{"compound": "tetragonal GePt", "space_group": "I-4m2, no. 119", "method": "DFT-r2SCAN", "ΔEf [eV atom⁻¹]": 0.0, "measured": "GePt (Pnma): formation enthalpy = -91 kJ/mol (by direct synthesis calorimetry)"}
{"compound": "monoclinic BiSbTe3", "space_group": "Cm, no. 8", "method": "revPBE+D3(BJ)", "remark": "doubtful: it includes the strain energy of another functional's geometry", "ΔEf [eV atom⁻¹]": -0.2}
{"compound": "SnPbGe2P2As2", "space_group": "Cm", "method": "DFT-PBEsol", "ΔEf [eV atom⁻¹]": 0.0}
{"compound": "LuInGa2O6", "space_group": "P-3m1", "method": "DFT-r2SCAN", "ΔEf [eV atom⁻¹]": -2.5}
{"compound": "trigonal F6Rb2Ru", "space_group": "P-3m1, no. 164", "method": "SevenNet-0 (machine-learned potential)", "ΔEf [eV atom⁻¹]": -2.3}
{"compound": "TiGeSe4", "space_group": "P2/m", "method": "PET-MAD-S 1.6 (machine-learned potential)", "remark": "doubtful: it includes the strain energy of another functional's geometry", "ΔEf [eV atom⁻¹]": -0.7}
{"compound": "trigonal ordered CrSe0.5Te0.5", "space_group": "P-3m1, no. 164", "method": "PET-OMat-S (machine-learned potential)", "ΔEf [eV atom⁻¹]": -0.1}
{"compound": "monoclinic O2Zr", "method": "optB86b-vdW", "remark": "doubtful: it includes the strain energy of another functional's geometry", "ΔEf [eV atom⁻¹]": -3.7, "measured": "formation enthalpy = -1100.6 kJ/mol (baddeleyite)"}
{"compound": "rhombohedral Ba2BiO6Sb", "method": "DFT-PBE", "ΔEf [eV atom⁻¹]": -2.0}
{"compound": "monoclinic B4Co2CrNi", "space_group": "Pm, no. 6", "method": "DFT-r2SCAN", "remark": "doubtful: it includes the strain energy of another functional's geometry", "ΔEf [eV atom⁻¹]": -0.3}
{"compound": "orthorhombic Pb3S4Sn", "space_group": "Cmmm, no. 65", "method": "SevenNet-0 (machine-learned potential)", "ΔEf [eV atom⁻¹]": -0.5}
{"compound": "trigonal ordered Si0.5Ge0.25Sn0.25", "space_group": "P3m1, no. 156", "method": "DFT-r2SCAN", "remark": "doubtful: it includes the strain energy of another functional's geometry", "ΔEf [eV atom⁻¹]": 0.2}
{"compound": "rhombohedral ordered Sn0.5Ge0.125Si0.375", "space_group": "R3m, no. 160", "method": "DFT-PBEsol", "ΔEf [eV atom⁻¹]": 0.2}
{"compound": "monoclinic GeO6Te2", "space_group": "P21/c, no. 14", "method": "DFT-r2SCAN", "ΔEf [eV atom⁻¹]": -1.4}
{"compound": "GeSnSe2", "space_group": "Pma2", "method": "vdW-DF-cx", "remark": "doubtful: it includes the strain energy of another functional's geometry", "ΔEf [eV atom⁻¹]": -0.4}
{"compound": "monoclinic GeNiPd3Si3", "space_group": "Pm, no. 6", "method": "DFT-r2SCAN", "ΔEf [eV atom⁻¹]": -0.5}